Calculated properties

r²SCAN predicts that a calcium atom occupying an yttrium lattice site (Ca_Y) in yttrium monoantimonide (space group F-43m) (substituted fraction x = 1/16) has a length of lattice vector a of 6.955 Å, a mean dopant-site bond length (CN = 4) of 3.141 Å and a ΔV/V (per-atom volumes) of 0.637 %.
HSE06@PBE gives a sheet of 14H-CdI2 (space group P3m1) (3 layers) a calculated minimum direct band gap of 3.362 eV. As measured, CdI2 (P63mc) has a smallest direct gap of 3.8 eV (at an unstated temperature, by optical reflectivity, on a single crystal).
GGA-PBEsol predicts that a gold atom occupying an osmium lattice site (Au_Os) in A15 Mo3Os (space group Pm-3n) (substituted fraction x = 1/8) has a substitution energy E_sub of 0.65 eV.
SevenNet-l3i5 (machine-learned potential) gives the PdTeSe (001) surface (space group C2/m) (slab thickness = 5.8 Å) a surface energy γ of 0.20 J m⁻².
GGA-PBEsol gives the (100) surface of strontium hafnium titanium oxide (Sr2HfTiO6) (space group I4/m) (slab thickness = 5.6 Å) a mean NN distance of 2.005 Å, a vertical distance between the film's topmost and bottommost nuclei of 4.737 Å and a minimum atomic pair distance r_min of 1.761 Å.
r²SCAN gives the diamond cubic elemental silicon (001) surface (film thickness: 8.2 Å, termination: H) an electron affinity of 3.60 eV.
PBE0 gives a neutral Sn vacancy in KSnP (space group P63mc) (24-atom cell) a calculated largest energy gap near the Fermi level of 0.473 eV, a calculated gap between the highest occupied and lowest unoccupied levels of 0.000 eV, a total magnetic moment per cell of 2 Bohr magnetons and a maximum atom-resolved spin moment of 0.271 Bohr magnetons.
GGA-PBEsol predicts that Hf2CN (space group R-3m) (remark: doubtful: it includes the strain energy of another functional's geometry) has an enthalpy of formation of -1.66 eV/atom.
GGA-PBE predicts that NbCrAlC (space group P63mc) has a N(E) within ~0.4 eV of E_F of 0.579 states/eV per atom.
DFT-LDA predicts that the (100) surface of theta-Al2O3 (space group C2/m) (22.9 Å film) has an electron affinity of 2.78 eV. Measurements on Al2O3 (amorphous) find an electron affinity of 3 eV.
r²SCAN predicts that a neutral vacant platinum site (Va_Pt) (next to 3 In and 6 Y) in Y-Pt-In compound YPtIn (space group P31m) (27-site supercell, all Δμ = 0 relative to the elemental phases) has a formation energy of 2.87 eV.
HSE gives a lead atom occupying an indium lattice site (Pb_In) in ordered Sc0.6In0.4N (space group C2/m) (substituted fraction x = 1/6) a calculated largest energy gap near the Fermi level of 0.993 eV, a calculated gap between the highest occupied and lowest unoccupied levels of 0.277 eV, a total magnetic moment per cell of 1 Bohr magnetons and a maximum atom-resolved spin moment of 0.157 Bohr magnetons.
GGA-PBEsol gives L12 Ni3Pd (space group Pm-3m) a N(E) within ~0.4 eV of E_F of 1.496 states/eV per atom, an electron spin polarization in an energy window around E_F of -63.44 %, a VRH shear modulus G of 97.99 GPa, an aggregate Young's modulus Y (VRH) of 255.8 GPa, a maximum phonon frequency at Γ (simulation cell) of 277.2 cm⁻¹ and a maximum atom-resolved spin moment of 0.745 Bohr magnetons.
PET-MAD-S 1.6 (machine-learned potential) gives Sn substituting for Ga (site 2 of 4) in Ga4Al2As5N (space group Pm) (1 in 8) a substitution energy E_sub of 1.07 eV.
PET-OMAD-S (machine-learned potential) predicts that the (0001) surface of Pd3Zn (space group P63/mmc) (6.8 Å film) has a surface energy γ of 1.46 J m⁻².
r2SCAN+D3(BJ) predicts that the Ga3NPAs (010) surface (space group Cm) (slab thickness = 3.7 Å) has an electron affinity of 3.46 eV.
HSE06@PBE predicts that the (100) surface of Ga4AlPAs4 (space group Imm2) (6.0 Å film) has an electron affinity of 4.64 eV.
PET-OMat-S (machine-learned potential) gives a neutral Mg vacancy (site 2 of 7) in LiMg14Zr (space group Amm2) (32-atom cell, from the pure elements) a formation energy of 0.94 eV.
PBEsol+U predicts that TiSnGe4Si2O16 (space group Pmm2) has a m_h* (harmonic average over directions) of 1.396 m0.
GGA-PBE gives the (001) surface of molybdenum cobalt boride (MoCo2B4) (space group Immm) (slab thickness = 12.4 Å) a WF of 5.00 eV.
GGA-PBE gives a neutral C vacancy (3-fold site) in GeSi3C3Sn (space group Pmm2) (32-atom cell) a N(E) within ~0.4 eV of E_F of 0.174 states/eV per atom.
r2SCAN+rVV10 predicts that iridium platinum silicide (IrPtSi2) (space group Pmn21) has a N(E) within ~0.4 eV of E_F of 0.130 states/eV per atom.
PET-OMAD-S (machine-learned potential) gives a gallium atom occupying a silicon lattice site (Ga_Si) (next to 3 Hf and 6 Rh) in Hf3Rh3Si2Ge (space group P3) (substituted fraction x = 1/6) a substitution energy E_sub of 0.72 eV.
GGA-PBEsol gives ordered Sc0.5In0.5N (space group R-3m) a relative permittivity ε_r (electronic contribution, averaged over directions) of 9.116 and a n_avg (long-wavelength limit, mean over directions) of 3.019.